rev-vdW-DF2 gives CrNiCl6 (space group #146) (remark: not the ground state) a volume of 21.1 Å³/atom. optB88-vdW gives BiSbO4 (bismuth antimonate) (space group #115) (at 5 GPa) a volume of 13.1 Å³/atom. In experiments on BiSbO4 (C2/c) at ambient pressure, the volume is 12.86 Å³/atom (293 K, diffraction).